Simulation summary

Formula; Space group; System; Functional; Remark; Result; experimental value
arsenopyrite-type RuSbS; -; ε_[010] = +0.75%, uniaxial; DFT-PBEsol; -; "a 6.164 angstrom; b 6.154 angstrom; lattice parameter c 6.172 angstrom; theoretical density 7.782 g/cm3; average nearest-neighbor distance ⟨dNN⟩ 2.405 angstrom; distance from ruthenium to the closest atom in its first coordination shell 2.311 angstrom"; unstrained RuSbS (arsenopyrite type, P21/c): density = 7.76 g/cm³ (298 K, X-ray density)
scandium orthoaluminate (ScAlO3); Imma; -; SevenNet-0 (machine-learned potential); -; volume 9.8 Å3/atom; ScAlO3 (Pnma): volume = 9.30 Å³/atom (293 K, diffraction)
B1 potassium fluoride; -; ε_[111] = +1.5%, uniaxial; DFT-PBEsol; -; static εr 6.1; unstrained KF (Fm-3m): static permittivity = 5.46
stannic sulfide (SnS2); I-42d; -; PBE+D3(BJ); -; total energy with respect to the P63mc structure 113.2 meV atom⁻¹; -
MnCoNi6; P4/mmm; -; PET-OMat-S (machine-learned potential); -; single-crystal elastic constant C44 129.7 GPa; -
nickelous oxide (NiO); Fm-3m; -; DFT-r2SCAN; "not the ground state; doubtful"; volume 9.2 Å3/atom; volume = 9.11 Å³/atom (diffraction)
HfSnSi2O8; P2; (010) in-plane biaxial strain of +2%, no out-of-plane cell relaxation; DFT-r2SCAN; -; calculated bandgap energy 4.00 eV; -
Hf2SSe3; P3m1; -; DFT (LDA); -; hole eff. mass (directional harmonic avg.) 0.240 m_0; -
murdochite-type Ni6MnO8; -; -; DFT-PBE; not the ground state; volume 9.9 Å3/atom; volume = 9.60 Å³/atom (diffraction)
S; Pm-3m; -; AM05; doubtful; mean magnitude of the group velocity on the Fermi surface 15.29 10⁵ m/s; -
cementite-type Cr3C; -; -; DFT-PBEsol; -; volume 9.4 Å3/atom; -
La3TiAl2O9; Cmmm; -; WC; -; volume 11.3 Å3/atom; -
Mn2Ni3Zn; P4/mmm; -; MACE-MPA-0 (machine-learned potential); -; volume 12.4 Å3/atom; -
Mo2SeTe3; P3m1; -1% uniaxial strain along [0001]; HSE06@PBE; -; calculated bandgap energy 0.96 eV; -
SnGe3; P3m1; under +4.5% shear between [1-100] and [11-20]; GFN1-xTB (tight binding); -; wavenumber of the lowest-lying optical phonon at the Brillouin zone centre (negative if imaginary) 28.64 cm⁻¹; -
LiF; Fm-3m; -0.5% uniaxial strain along [001]; DFT-r2SCAN; -; "energy relative to the unstrained structure 0.021 meV atom⁻¹; uniaxial stress σ (positive in tension) -0.630 GPa"; -
InScO3; R32; -; DFT (LDA); -; electron effective mass m* 0.35 m_0; -
SnGeSi2O8; Immm; ε_[100] = +2%, uniaxial; DFT-r2SCAN; -; "a 5.851 angstrom; b 6.085 angstrom; lattice parameter c 6.272 angstrom; theoretical density 5.585 g/cm3; average nearest-neighbor distance ⟨dNN⟩ 1.824 angstrom; distance from germanium to the closest atom in its first coordination shell 1.876 angstrom"; -
ZrAl3-type Pd3Tl; -; ε_biax = +0.5% in the (110) plane; DFT-PBEsol; -; volume 16.2 Å3/atom; -
L12 PtFe3; Pm-3m; -; DFT-PBEsol; doubtful; mean magnitude of the group velocity on the Fermi surface 3.109 10⁵ m/s; -
ZnSnO2; P21/m; -; PET-OMat-S (machine-learned potential); -; volume 16.4 Å3/atom; -
KLaSn2O6; P4/mmm; -; CHGNet 0.3.0 (machine-learned potential); -; "G_VRH 63.62 GPa; VRH-averaged elastic modulus E 166.2 GPa; single-crystal elastic constant C11 249.1 GPa; single-crystal elastic constant C12 83.75 GPa; single-crystal elastic constant C13 92.48 GPa; single-crystal elastic constant C33 248.5 GPa"; -
InAlS3; R32; -; DFT-PBE; without LO-TO splitting; highest optical phonon frequency at Γ 352 cm⁻¹; -
muriate of potash (KCl); -; at 8 GPa; DFT-PBE; -; calculated min. direct gap 6.123 eV; KCl (Fm-3m) at ambient pressure: band gap = 8.69 eV (ambient conditions)
InAl3PAs3; Pm; ε_[001] = -2.4%, uniaxial; DFT-PBEsol; -; "hole eff. mass (directional harmonic avg.) 0.255 m_0; energy relative to the unstrained structure 4.281 meV atom⁻¹; uniaxial stress σ (positive in tension) -2.348 GPa"; -
elemental ruthenium (Ru); -; -; rev-vdW-DF2; -; volume 13.7 Å3/atom; volume = 13.57 Å³/atom (diffraction)
TaNbRu5Co; Immm; ε_[100] = +1.5%, uniaxial; MACE-MPA-0 (machine-learned potential); -; volume 14.6 Å3/atom; -
Na2AgI3; P-3m1; -; DFT-r2SCAN; -; electron effective mass m* 0.27 m_0; -
SnGeBi2Se5; R3m; -; rev-vdW-DF2; -; "theoretical density 6.654 g/cm3; average nearest-neighbor distance ⟨dNN⟩ 2.834 angstrom; a 4.106 angstrom; lattice parameter c 51.48 angstrom; average Se-site bond length (first coordination sphere) 2.933 angstrom"; -
In4As3P; P-43m; ε_[001] = +0.75%, uniaxial; AM05; -; "energy relative to the unstrained structure 0.215 meV atom⁻¹; uniaxial stress σ (positive in tension) 0.359 GPa"; -
BaSrF4; P4/mmm; ε_biax = +2% in the (100) plane; GW (G0W0@PBE); -; calculated bandgap energy 9.35 eV; -
TaNbC2; P-6; (0001) in-plane biaxial strain of -2.4%, no out-of-plane cell relaxation; CHGNet 0.3.0 (machine-learned potential); -; "energy relative to the unstrained structure 29.76 meV atom⁻¹; mean biaxial stress (tension positive) -16.14 GPa"; -